{"formula": "TlPtAsO6", "sg": "P312", "xc": "r2SCAN", "V/N [Å³ per atom]": 11.7}
{"formula": "MgTaIrZn", "sg": "F-43m", "case": "ruthenium at the iridium position (RuIr), 1 of 8 replaced", "xc": "MS0", "remark": "doubtful: the cell isn't fully relaxed", "substitution energy [eV]": 0.80}
{"formula": "Zr3O2", "sg": "R-3c", "xc": "HSE06", "remark": "doubtful: it includes the strain energy of another functional's geometry", "ΔH_f [eV per atom]": -2.19}
{"formula": "scheelite-type calcium molybdate", "experiment": "a = 5.226, c = 11.43 Å (scheelite, 298 K, X-ray diffraction)", "xc": "HSE06", "lattice parameter a [angstrom]": 5.240, "lattice parameter c [angstrom]": 11.46}
{"formula": "platinum monoboride", "sg": "P-3m1", "experiment": "PtB (P63/mmc): volume = 9.91 Å³/atom (diffraction)", "xc": "r2SCAN+SOC", "V/N [Å³ per atom]": 11.6}
{"formula": "TiAu8", "sg": "I4/mmm", "case": "neutral gold vacancy (VAu) (next to 11 Au and 1 Ti), 27-atom simulation cell, Au-rich chemical potentials", "xc": "HSE06", "remark": "doubtful: it includes the strain energy of another functional's geometry", "defect formation energy [eV]": 0.58}
{"formula": "aluminum selenide", "sg": "I41md", "case": "neutral selenium vacancy (VSe) (2-fold site), 30-atom simulation cell, Al-rich chemical potentials", "xc": "PET-OMat-S (machine-learned potential)", "defect formation energy [eV]": 1.70}
{"formula": "NiAs-type SnCu", "xc": "AM05", "N(E) within ~0.4 eV of E_F [states/eV per atom]": 0.318}